compound & symmetry & case & theory & remark & theoretical widest gap near the Fermi level [eV] & theoretical gap between filled and empty levels [eV] & expt. \\
\hline
Ge5Si & I-4m2 & - & r²SCAN+rVV10 & - & 0.507 & 0.507 & - \\
monoclinic ordered MgGe$_{0.5}$Si$_{0.5}$N$_2$ & P2$_1$ & substitutional oxygen on the nitrogen site (site 4 of 4), on 1 of 16 sublattice sites & vdW-DF & - & 3.116 & 0.000 & - \\
monoclinic ordered GeS$_{0.5}$Se$_{1.5}$ & C2 & - & HSE06@PBE & - & 2.674 & 2.674 & - \\
monoclinic Lu1 O8 Ta2 Y1 & C2 & substitutional nitrogen on the oxygen site (site 1 of 4), doped with 6.25% nitrogen & r²SCAN & - & 2.834 & 1.242 & - \\
GeSi7C8 & P3m1 & Ga substituting for Si (site 6 of 7), 14.3% Ga & HSE06 & - & 1.025 & 0.000 & - \\
willemite-II Si3N4 & I-43d & - & PBE0 & - & 6.252 & 6.252 & Si3N4 (amorphous): band gap = 5.0 eV (approximate value) \\
In3GaSe4 & P3m1 & neutral Se vacancy (site 3 of 4), 32-atom cell & HSE06@PBE & doubtful: the step to a band edge, which was taken from another method's bands, may not hold here & 0.809 & 0.809 & - \\
α-quartz SiO2 & P3221 & Sb substituting for Si, 1 in 9 & LDA & - & 3.407 & 0.307 & undoped SiO2 (quartz, P3121): band gap = 9.0 eV (approximate) \\
tetragonal Mg3 Se1 Te2 & I$\bar{4}$m2 & substitutional manganese on the magnesium site (next to 2 Se and 2 Te), doped with 6.67% manganese & PBEsol & - & 1.813 & 1.813 & - \\
2H-WSSe & P6$_3$mc & - & PBE0@PBE & - & 2.101 & 2.101 & WSSe (P3m1): optical gap = 1.89 eV (film, 1 layer, 4 K, reflectance contrast and photoluminescence) \\
Bi4S3Te3 & - & sheet & HSEsol & - & 1.345 & 1.345 & - \\
trigonal ordered In$_{0.25}$Ga$_{0.75}$Te$_{0.5}$Se$_{0.5}$ & P3m1 & - & HSE06 & - & 0.961 & 0.961 & - \\